DFT results

compound  symmetry  experimental value  theory  result
MnRbSbTe₃  P2₁/m, #11  -  HSE06 hybrid DFT  calculated direct band gap 1.80 eV; calculated band gap in the presence of spin-orbit coupling 1.41 eV
Cs2ScI5  I4mm  -  r²SCAN+rVV10  calculated direct band gap 2.89 eV; calculated band gap in the presence of spin-orbit coupling 2.65 eV
Mo₂CaSrO₈  I-4m2, #119  -  GW (G0W0@r²SCAN)  calculated direct band gap 6.60 eV; Z factor at the valence band edge 0.76; quasiparticle weight at the conduction band minimum 0.81; calculated band gap in the presence of spin-orbit coupling 6.60 eV; calculated SOC-corrected minimum direct gap 6.60 eV
zinc tin trioxide  Pnma, #62  ZnSnO3 (R-3): band gap 3.7 eV (powder, optical absorption)  r2SCAN meta-GGA  calculated direct band gap 2.03 eV; calculated band gap in the presence of spin-orbit coupling 2.03 eV